DFT results

compound & space group & case & method & remark & result & measured \\
\hline
TaNb2C3 & Immm, #71 & -1.5% uniaxial strain parallel to [001] & DFT-r2SCAN & - & first-shell Ta bond distance (max.) 2.243 angstrom; mean transverse normal strain 0.357 % & - \\
ordered Ge0.5Sn0.5O2 & Cmmm, #65 & - & DFT-PBE & doubtful & average ε_∞ 4.866; long-wavelength index of refraction (isotropic average) 2.206 & - \\
SrCaHf2O6 & I-42m, #121 & - & DFT-PBE & - & directional harmonic mean hole mass ⟨1/m_h*⟩⁻¹ 1.082 m₀ & - \\
cubic LaCrO3 & - & constrained to the LaVO3 lattice & DFT-PBEsol & - & maximum spin magnetic moment on a single atom 2.198 Bohr magnetons & unstrained LaCrO3 (Pnma): ordered moment 2.8 μB (powder, for Cr, neutron diffraction) \\
6H-SiC & P6_3mc, #186 & shear strain of +5.4% between the [11-20] and [0001] directions & DFT-PBE & - & average nearest-neighbour interatomic distance 1.880 angstrom; shortest center-to-vertex distance in the Si coordination polyhedron 1.879 angstrom; first-shell Si bond distance (max.) 1.915 angstrom & - \\
VCoNiSi6 & I4mm, #107 & - & SevenNet-l3i5 (machine-learned potential) & - & softest optical mode frequency at q = 0 (negative if unstable) 137.0 cm^-1 & - \\
ZrTaTi2Si4 & Pmm2 & at 6 GPa & DFT-PBEsol & - & first-shell Ta bond distance (max.) 2.943 angstrom; relative volume variation -4.646 % & - \\
NaCrTeS4 & P2/m, #10 & -3% uniaxial strain parallel to [010] & SevenNet-0 (machine-learned potential) & - & E_strain 2.881 meV/atom; uniaxial stress (tension positive) -1.292 GPa & - \\
ordered Ta0.5Nb0.5Re & C2/m, #12 & - & DFT-PBE & - & near-Fermi-level density of states (DOS, window half-width ≈ 0.2 eV) 0.566 states/eV per atom; average electron speed at the Fermi level 6.179 10⁵ m/s & - \\
Li2SbNbO6 & Amm2, #38 & - & DFT-PBE & - & directional harmonic mean hole mass ⟨1/m_h*⟩⁻¹ 2.551 m₀ & - \\
In2AlAs3 & I-4m2 & - & DFT-PBEsol & - & Hill-averaged shear modulus G_H 30.21 GPa; isotropic Young's modulus in the Voigt–Reuss–Hill (VRH) scheme 77.76 GPa; C11 108.3 GPa; C12 27.75 GPa; C13 47.45 GPa & - \\
BiSb3SeTe5 & Cm, #8 & - & HSE03 & - & theoretical electronic band gap 0.32 eV & - \\
zinc-blende Si0.5Ge0.5 & - & - & DFT-PBEsol & - & cell volume per atom 21.2 Å3/atom & - \\
matlockite (PbFCl) & - & under biaxial strain of +1.5% in the (001) plane & DFT-PBE & - & cell volume per atom 21.3 Å3/atom & unstrained PbFCl (P4/nmm): volume 20.31 Å³/atom (diffraction) \\
C11b WSi2 & - & +1% uniaxial strain parallel to [001] & LDA (VWN) & - & near-Fermi-level density of states (DOS, window half-width ≈ 0.2 eV) 0.094 states/eV per atom & - \\
HfZrTiS6 & P3m1, #156 & - & MACE-MPA-0 (machine-learned potential) & without LO-TO splitting & highest Γ-point phonon frequency 330 cm^-1 & - \\
Ta5NbN6 & Cm & +1% biaxial strain in the (010) plane & revTPSS & - & near-Fermi-level density of states (DOS, window half-width ≈ 0.4 eV) 0.116 states/eV per atom & - \\
LaMnSi2 & Cmcm & -1% biaxial strain in the (010) plane & DFT-PBEsol & - & cell volume per atom 17.7 Å3/atom & unstrained LaMnSi2 (Cmcm): volume 18.86 Å³/atom (293 K, diffraction) \\
W2Nb2Si3Ge & Pmm2, #25 & - & MS2 & - & near-Fermi-level density of states (DOS, window half-width ≈ 0.2 eV) 0.531 states/eV per atom & - \\
HfMoN2 & P-3m1, #164 & - & DFT-PBE & - & cell parameter a 2.961 angstrom; c lattice constant 5.798 angstrom; crystallographic density D_x 11.41 g/cm3; average nearest-neighbour interatomic distance 2.231 angstrom; shortest center-to-vertex distance in the Hf coordination polyhedron 2.263 angstrom; first-shell Hf bond distance (max.) 2.263 angstrom & - \\
SrGeMoO6 & P312, #149 & -2.25% equibiaxial strain in (11-20), other strain components zero & DFT-PBE & - & theoretical electronic band gap 1.93 eV & - \\
ordered Sc0.8In0.2N & Immm, #71 & - & PET-OMat-S (machine-learned potential) & without LO-TO splitting & highest Γ-point phonon frequency 609 cm^-1 & - \\
3R-CuInO2 & - & under biaxial strain of -1.6% in the (11-20) plane & DFT-PBEsol & - & cell volume per atom 13.5 Å3/atom & unstrained CuInO2 (R-3m): volume 13.60 Å³/atom (diffraction) \\
GaAlWO6 & P-42_1m, #113 & - & DFT-PBE & - & softest optical mode frequency at q = 0 (negative if unstable) 63.04 cm^-1 & - \\
Y6TaNbO14 & C2/m, #12 & under biaxial strain of -0.75% in the (010) plane & DFT-r2SCAN & - & directional harmonic mean hole mass ⟨1/m_h*⟩⁻¹ 1.786 m₀ & - \\
CdZn5Se3Te3 & P3m1, #156 & - & PET-OMAD-S+D3(BJ) (machine-learned potential) & - & B_0 57 GPa & - \\
In2GaAl3N6 & P3m1, #156 & - & PW91 & - & theoretical electronic band gap 2.03 eV & - \\
SnSi4C & Cm, #8 & - & DFT-PBE & doubtful & near-Fermi-level density of states (DOS, window half-width ≈ 0.4 eV) 0.123 states/eV per atom & - \\
Pb3STe2 & I4/mmm & +1.6% biaxial strain in the (001) plane & DFT-r2SCAN & - & cell volume per atom 33.2 Å3/atom & - \\
K4AgAuSbAs & Cm, #8 & under biaxial strain of +0.75% in the (001) plane & DFT-PBEsol & - & first-shell Ag bond distance (max.) 2.670 angstrom; strain component in the direction normal to (001) -0.643 % & - \\
Li2SrSnS4 & I-42m, #121 & - & DFT-r2SCAN & - & directional harmonic mean hole mass ⟨1/m_h*⟩⁻¹ 0.876 m₀ & - \\
La2AsF2Cl & P4mm & - & DFT-PBE & without LO-TO splitting & highest Γ-point phonon frequency 286 cm^-1 & - \\